Calculated properties

With r2SCAN meta-GGA, we obtain for CrAu8Ag2 in P-1 (remark: not the ground state) a computed bandgap of 0.0 eV.
Calculations on Pt₂Pd₅ in C2/m, No. 12 with DFT (PBEsol) yield a computed bandgap of 0.0 eV.
With HSE06 hybrid DFT, we obtain for the Ta₃V₂C₅(110) surface in I4/mmm, No. 139 (thickness t = 8.7 Å) a computed bandgap of 0.0 eV.
Calculations on a (101) film of Mg₂Y₃Sc (~14 Å slab cut parallel to {301} of the tetragonal parent structure, with Ca occupying the outermost Mg sites) with HSE06 hybrid DFT yield a computed bandgap of 0.0 eV.
With HSE06 hybrid DFT, we obtain for the Ca₃Mg₄(0001) surface in P6₃/m, No. 176 (thickness t = 10.9 Å) a computed bandgap of 0.0 eV.
Calculations on the Zr₅In₃(110) surface in Fmmm, No. 69 (thickness t = 5.1 Å) with HSE06 hybrid DFT yield a computed bandgap of 0.0 eV.
Calculations on the (110) surface of TaPd5Zn4 in P4/mmm (8.0 Å film) with r2SCAN meta-GGA yield a computed bandgap of 0.0 eV.
Calculations on the ScAgSe₂(001) surface in P2₁2₁2₁, No. 19 (thickness t = 6.5 Å) with DFT (PBEsol) yield a computed bandgap of 1.6 eV.
With SG4, we obtain for ordered AgAl₀.₂₅In₀.₂₅Ga₀.₅S₂ in C2/m, No. 12 a computed bandgap of 0.8 eV.
With HSE06 hybrid DFT, we obtain for Ca3Ag2Zn in Cmmm a computed bandgap of 0.0 eV.
Calculations on the RbAu₂AsS₄(010) surface in I222, No. 23 (thickness t = 11.8 Å) with HISS yield a computed bandgap of 3.1 eV.
Calculations on BaSrIrBiO₆ in P1, No. 1 with HSEsol (remark: doubtful) yield a computed bandgap of 0.9 eV.
With HSE06 hybrid DFT, we obtain for YAl2In3Te6 in C2/m a computed bandgap of 0.0 eV.
With HSE06 hybrid DFT, we obtain for the Zr₄TiZn(100) surface in Cmmm, No. 65 (thickness t = 10.8 Å) a computed bandgap of 0.0 eV.
With rev-vdW-DF2, we obtain for a sheet of ε-indium(II) selenide (1-layer) a computed bandgap of 1.5 eV. As measured, InSe (P-6m2) has an optical gap of 1.9 eV (film, 2 layers, 300 K, photoluminescence).
With DFT (PBEsol), we obtain for the (010) surface of CsSnF2Br in Cm (10.7 Å film) a computed bandgap of 3.2 eV.
With HSE06 hybrid DFT, we obtain for ordered Rb₀.₅Na₀.₅CdBi in P4mm, No. 99 a computed bandgap of 0.0 eV.
Calculations on a (110) film of Hf₃SiN (thickness: approx. 10 Å, indexing: ordered cell, substitution: Ti for outermost Hf) with HSE06 hybrid DFT yield a computed bandgap of 0.0 eV.
With HSE06 hybrid DFT, we obtain for a sheet of Ge₂O₃ in R3̄, No. 148 (2 ML) a computed bandgap of 4.3 eV.
Calculations on ordered PbSe₀.₇₅Te₀.₂₅ in Imm2, No. 44 with HSE06 hybrid DFT yield a computed bandgap of 0.4 eV.
Calculations on the Hf₂Ti₄In₂C(101) surface in I4/mmm, No. 139 (thickness t = 9.8 Å) with HSE06 hybrid DFT yield a computed bandgap of 0.0 eV.
With HSE06 hybrid DFT, we obtain for the Pt₅Ni₄(001) surface in C2/m, No. 12 (thickness t = 7.6 Å) a computed bandgap of 0.0 eV.
Calculations on NdNi₂Ge₂ in I4/mmm, No. 139 with HSE06 hybrid DFT yield a computed bandgap of 0.0 eV.
Calculations on the (010) surface of Ba2BiSbO6 in C2/m (6.0 Å film) with HISS yield a computed bandgap of 4.4 eV.